PdNi7Ge7Si [Pm] by SevenNet-l3i5 (machine-learned potential) -> incompressibility 141 GPa
Pb3C2Ge [P63mc] by PET-OMat-S (machine-learned potential) -> incompressibility 53 GPa
W [Im-3m] by DFT (LDA) -> incompressibility 336 GPa [experiment: bulk modulus = 311.5 GPa]
MoSeTe [R3m] by r2SCAN+D3(BJ)-ATM -> incompressibility 43 GPa
Pb6S3Se2Te [P2/m] by PET-OMat-S (machine-learned potential) -> incompressibility 47 GPa
C3NbTa2 [Pmc2_1] by MACE-MPA-0 (machine-learned potential) -> incompressibility 275 GPa
LaCu [Pm-3m] by PET-OMAD-S (machine-learned potential) -> incompressibility 63 GPa
CoGeNiSi [Pmm2] by SevenNet-l3i5 (machine-learned potential) -> incompressibility 166 GPa
NaLiTa2O6 [Cmmm] by MACE-MPA-0 (machine-learned potential) -> incompressibility 144 GPa
trigonal Se by DFT-PBEsol -> incompressibility 29 GPa [experiment: bulk modulus = 9.097 GPa]
AuCd [P-6m2] by DFT-PBE -> incompressibility 80 GPa
Al3AsPSb [P3m1], at the lattice parameters of Ga3PAsSb by DFT-PBEsol -> incompressibility 72 GPa
Cd4Se3Te [P3m1] by DFT-PBEsol -> incompressibility 48 GPa
CuAu-I ordered InGaAs2 [P-4m2] by DFT-r2SCAN -> incompressibility 65 GPa
α-GeTe [R3m] by DFT-PBE -> incompressibility 33 GPa [experiment: bulk modulus = 49.9 GPa]
orthorhombic H2O4PRb by DFT-PBE -> incompressibility 21 GPa
Sc3AlN4 [P3m1], on the lattice of In3AlN4 by DFT-PBE -> incompressibility 107 GPa
AgBF4 [Cmcm] by DFT-PBEsol -> incompressibility 32 GPa
SnSi2Ge3 [Cm] by MACE-MPA-0 (machine-learned potential) -> incompressibility 63 GPa
SnS [Pnma] by DFT-r2SCAN (remark: doubtful: it relaxed to a cell whose proportions differ from the given one's by over 8%) -> incompressibility 26 GPa [experiment: bulk modulus = 36.6 GPa (synchrotron powder XRD under pressure)]
GaAl2P3 [P3m1] by DFT (LDA) -> incompressibility 89 GPa
TaVC2 [P4/mmm] by optB86b-vdW -> incompressibility 317 GPa
Ge6SeSnTe6 [Cm] by PET-OMat-S (machine-learned potential) -> incompressibility 30 GPa
As3HfSeZr [P4mm] by DFT (LDA) -> incompressibility 128 GPa